GaAlSb$_{2}$ [R3m, #160] (start: r²SCAN) was studied in G₀W₀@r2SCAN, where its smallest direct quasiparticle gap from G0W0 on top of r2SCAN equals 1.09 eV and its minimum direct gap minus fundamental gap from G0W0 on top of r2SCAN equals 0.00 eV.
Ga$_{2}$TeSe$_{2}$ [I4$_{1}$md, #109] (start: r²SCAN) was studied in G₀W₀@r2SCAN, where its smallest direct quasiparticle gap from G0W0 on top of r2SCAN equals 3.12 eV and its minimum direct gap minus fundamental gap from G0W0 on top of r2SCAN equals 0.14 eV.
Within G₀W₀@r2SCAN, Cd5Te4Se [P3m1] (start: r²SCAN) is found to have a smallest direct quasiparticle gap from G0W0 on top of r2SCAN of 1.36 eV and a minimum direct gap minus fundamental gap from G0W0 on top of r2SCAN of 0.00 eV. When Cd5Te4Se (alloy, F-43m) is measured, the band gap is 1.43 eV (photoluminescence).
K2NiF4-type Ba$_{2}$SnO$_{4}$ (start: r²SCAN) was studied in G₀W₀@r2SCAN, where its smallest direct quasiparticle gap from G0W0 on top of r2SCAN equals 5.18 eV and its minimum direct gap minus fundamental gap from G0W0 on top of r2SCAN equals 0.37 eV.
Within G₀W₀@r2SCAN, GaNb$_{3}$O$_{9}$ [Pmc2$_{1}$, #26] (start: r²SCAN) is found to have a smallest direct quasiparticle gap from G0W0 on top of r2SCAN of 4.35 eV and a minimum direct gap minus fundamental gap from G0W0 on top of r2SCAN of 0.03 eV.
Within G₀W₀@r2SCAN, zinc blende AlP [F$\bar{4}$3m, #216] (start: r²SCAN) is found to have a smallest direct quasiparticle gap from G0W0 on top of r2SCAN of 4.46 eV and a minimum direct gap minus fundamental gap from G0W0 on top of r2SCAN of 1.81 eV. Measurements on it find a smallest direct gap of 3.62 eV (zincblende, 300 K, excitonic gap, photoluminescence).
BiTa$_{7}$O$_{19}$ [P$\bar{6}$c2, #188] (start: r²SCAN) was studied in G₀W₀@r2SCAN, where its smallest direct quasiparticle gap from G0W0 on top of r2SCAN equals 4.82 eV and its minimum direct gap minus fundamental gap from G0W0 on top of r2SCAN equals 0.04 eV.
Within G₀W₀@r2SCAN, BiCdS$_{2}$Br [C2/m, #12] (start: r²SCAN) is found to have a smallest direct quasiparticle gap from G0W0 on top of r2SCAN of 2.74 eV and a minimum direct gap minus fundamental gap from G0W0 on top of r2SCAN of 0.00 eV.
Within G₀W₀@r2SCAN, Ge$_{3}$Si [P$\bar{4}$m2, #115] (start: r²SCAN) is found to have a smallest direct quasiparticle gap from G0W0 on top of r2SCAN of 1.28 eV and a minimum direct gap minus fundamental gap from G0W0 on top of r2SCAN of 0.25 eV.
MgSn$_{2}$O$_{5}$ [Cmcm, #63] (start: r²SCAN) was studied in G₀W₀@r2SCAN, where its smallest direct quasiparticle gap from G0W0 on top of r2SCAN equals 4.64 eV and its minimum direct gap minus fundamental gap from G0W0 on top of r2SCAN equals 0.16 eV.
Within G₀W₀@r2SCAN, HfSnO$_{4}$ [P2/c, #13] (start: r²SCAN) is found to have a smallest direct quasiparticle gap from G0W0 on top of r2SCAN of 5.72 eV and a minimum direct gap minus fundamental gap from G0W0 on top of r2SCAN of 0.06 eV.
HfCl4 [P2/c] (start: r²SCAN) was studied in G₀W₀@r2SCAN, where its smallest direct quasiparticle gap from G0W0 on top of r2SCAN equals 7.00 eV and its minimum direct gap minus fundamental gap from G0W0 on top of r2SCAN equals 0.03 eV.